Simulation summary

Crystal	Space group	System	Theory	Remark	Calculated lowest direct band-gap energy E_dir [eV]	experimental value
MgZnSeS	P1	+1.2% biaxial strain in the (001) plane	hybrid DFT (HSE06)	-	2.911	-
KO	P42/mnm	-	DFT (r2SCAN)	doubtful: it relaxed to a cell whose proportions differ from the given one's by over 8%	2.558	-
SrInGeH	#156	-	hybrid DFT (HSE06)	-	1.127	-
LiAlC	#216	-	hybrid DFT (HSE06)	-	4.436	-
LiBa4CuC2O10	#121	uniaxial [100] strain of +0.75%	GLLB-SC	-	2.740	-
In3AlP4	I-42m	-1.6% biaxial strain in the (100) plane	HISS+SOC	-	2.428	In3AlP4 (alloy, P63mc): band gap 2.05 eV (nanostructure, 300 K, cathodoluminescence)
CsLaO2	P63/mmc	on the lattice of FrLaO2	hybrid DFT (HSE06)	-	4.231	-
Cs2K2Mg4SbP3	I4mm	-	DFT (LDA)	-	1.327	-
CuPt-ordered InAlP2	R3m	-	GW (G0W0 from PBEsol)	-	2.290	Al0.5In0.5P (alloy, F-43m): smallest direct gap 2.69 eV (film, 5 K)
K2SF4Cl2	#87	-	GW (G0W0 from r2SCAN)	-	4.451	-
HfTa2WO10	#75	in the unit cell of HfV2WO10	r2SCAN0	-	4.468	-
GaAl3Sb4	#115	-	GW (G0W0 from HSE06)	-	1.787	-